First-principles data

| Compound | Symmetry | Case | Method | Remark | Result | observed |
|---|---|---|---|---|---|---|
| ordered Sn1.5Ge1.5C | R3m | - | PET-MAD-S 1.6 (machine-learned potential) | - | volume 19.5 A^3/atom | - |
| AgCuF3 | Pm-3m | - | DFT-r2SCAN | doubtful | mass per unit volume 6.192 g cm⁻³ | - |
| MgTiFe4 | F-43m | under uniaxial strain of -0.5% in the [111] direction | r²SCAN+rVV10 | doubtful | net spin moment 1.24 μB per atom | - |
| Mg4Zr4Pd7Pt | Cm | - | DFT-PBEsol | - | ΔHf -0.69 eV atom⁻¹ | - |
| NpH2 | Fm-3m | - | DFT-PBEsol | not the ground state | volume 11.3 A^3/atom | - |
| K2BaPb2Te4 | C2/m | - | PET-OMat-S (machine-learned potential) | - | lowest zone-center optical phonon frequency (negative if imaginary) 29.41 cm-1 | - |
| WV2S2Se4 | P3m1 | shear strain of +1.5% between the [11-20] and [1-100] directions | PBEsol+DMFT | - | largest screened d-shell local moment in the paramagnetic phase 0.558 Bohr magnetons; largest instantaneous d-electron local moment 1.865 Bohr magnetons; mass enhancement factor 1.569 | - |
| NbRu2Co | Pmm2 | - | DFT-r2SCAN | - | DOS within ~0.2 eV of EF 1.032 states/eV per atom | - |
| C10H18 | P2_1/c | pressure: 2 GPa | rVV10 | - | effective mass of electrons 1.51 m0 | - |
| TaS2 | R-3m | - | HSE12 | - | DOS within ~0.2 eV of EF 0.384 states/eV per atom | - |
| C4H4N8 | P21/c | at 2 GPa | r²SCAN+D3(BJ) | without LO-TO splitting | highest-frequency Γ mode without LO–TO splitting 3318 cm-1 | - |
| W3Se4STe | Cm | - | optPBE-vdW | - | volume 22.2 A^3/atom | - |
| Ba2SrIn3Si3H3 | R3 | - | MS1 | - | volume 23.1 A^3/atom | - |
| Sc2InGa2N5 | P1 | - | GAM | - | calculated band gap Eg 2.02 eV | - |
| ScAuPd4 | F-43m | - | DFT-PBEsol | - | volume 16.2 A^3/atom | - |
| MgCd2Zn2O5 | I-4m2 | +1.6% isotropic strain within the (001) plane | r²SCAN+rVV10 | - | median photon energy hν for optical transitions 6.155 eV | - |
| AuHg2AlS4 | I-42m | - | DFT-HSE06 | - | ΔHf -0.45 eV atom⁻¹ | - |
| C4H10F4PbS2 | P21/c | - | r²SCAN+rVV10+SOC | - | ΔHf -0.66 eV atom⁻¹ | - |
| CdHg2Zn2S5 | C222_1 | same cell size and shape as MgHg2Zn2S5 | DFT-r2SCAN | - | average distance from each atom to its closest neighbor 2.405 Å; mean Cd-site bond distance (CN = 4) 2.523 Å | - |
| InSbS2 | P4/mmm | - | MACE-MPA-0 (machine-learned potential) | - | ΔHf -0.18 eV atom⁻¹ | - |
| hexagonal VSi2 | - | +1% isotropic strain within the (11-20) plane | DFT-PBEsol | - | volume 12.6 A^3/atom | unstrained VSi2 (P6422): volume = 12.82 Å³/atom (diffraction) |
| In2MnZnF6 | Fm-3m | - | DFT-r2SCAN | - | effective mass of electrons 0.43 m0 | - |
| Sn2ZrSSe5 | P3m1 | - | optB86b-vdW | - | effective mass of electrons 0.43 m0 | - |
| Hg2Cd2S3Se | Pmm2 | - | DFT-r2SCAN | - | ΔHf -0.49 eV atom⁻¹ | - |
| double perovskite Ba2LuRuO6 | - | R-3 before relaxation | DFT-HSE06 | not the ground state | max. atomic spin moment ms 2.141 Bohr magnetons; structural energy difference relative to the Fm-3m form 0.00 meV per atom | ordered moment = 2.06 μB (powder, for Ru, neutron diffraction) |
| IrCo4Ni2 | R3m | -1% isotropic strain within the (0001) plane | DFT-r2SCAN | - | volume 11.3 A^3/atom | - |
| SnS | - | atomically thin sheet, same cell size and shape as SnSe | DFT-PBEsol | doubtful | direction-averaged hole mass mh (harmonic mean) 0.262 m0 | - |
| wurtzite MnTe | P6_3mc | - | DFT (LDA) | not the ground state | net spin moment 2.44 μB per atom | - |
| Sc4AsSe3 | I4/mmm | - | DFT-PBEsol | - | calculated band gap Eg 0.00 eV | - |
| In3GaSe4 | R3m | -1% biaxial strain in the (0001) plane | GW (G₀W₀@r²SCAN) | - | calculated min. direct gap 1.699 eV | - |
| SrOsFeS6 | P-31m | - | PBEsol+DMFT | - | mass enhancement factor 1.328 | - |
| Nb3Ru | Pm-3n | - | DFT-r2SCAN | - | DOS within ~0.2 eV of EF 0.666 states/eV per atom | - |